{"compound": "ordered ZnGa2Se2.4S1.6", "space_group": "I-42m", "method": "r2SCAN+rVV10", "V/N [Å^3/atom]": 22.3}
{"compound": "Mo3OS3(10-11)", "space_group": "R-3", "method": "r²SCAN", "adsorption energy E_ads of H at the r2SCAN level [eV]": -0.65}
{"compound": "LaZnSnO", "space_group": "P4/nmm", "system": "(102) surface", "method": "r²SCAN", "remark": "on (102), N next to La, H to La and O", "dissociative adsorption barrier of gas-phase NH3 (r2SCAN) [eV]": 0.07, "r2SCAN NH3* dissociation barrier [eV]": 0.85, "TS energy for NH3 bond scission calculated with the r2SCAN meta-GGA [eV]": 0.07}
{"compound": "BaBe13", "space_group": "Fm-3c", "method": "r²SCAN", "ΔHf [eV atom⁻¹]": 0.04}
{"compound": "BiFeCl4", "space_group": "C2/m", "method": "r²SCAN", "ΔHf [eV atom⁻¹]": -0.99}
{"compound": "NaMg2GaTe4", "space_group": "Pnma", "method": "derived from HSE06, and from the study of doping limits (r2SCAN+rVV10, against HSE06's band edges)", "Fermi energy range ΔEF between the two doping limits [eV]": 0.76}
{"compound": "BaSr8In12Se15", "space_group": "P31m", "method": "r2SCAN+rVV10", "net spin moment [μB per atom]": 0.00}
{"compound": "high-pressure clinoenstatite (MgSiO3)", "space_group": "C2/c", "method": "HSE06", "V/N [Å^3/atom]": 10.2, "experiment": "MgSiO3 (Pbca): volume 10.42 Å³/atom (diffraction)"}
{"compound": "Mg2ZnBeTe4", "space_group": "I-4", "method": "r2SCAN+rVV10, without spin-orbit coupling, over all directions", "me* [m₀]": 0.41}
{"compound": "SrSO4", "space_group": "Cmcm", "method": "HSEsol", "ΔHf [eV atom⁻¹]": -2.42, "experiment": "SrSO4 (Pnma): formation enthalpy -1450 kJ/mol (at 298 K)"}
{"compound": "YAg8Al4(112)", "space_group": "I4/mmm", "method": "r²SCAN", "surface energy γ [J/m²]": 1.23}
{"compound": "Co5Ni3Pt7", "space_group": "Cmmm", "method": "r²SCAN", "V/N [Å^3/atom]": 13.2}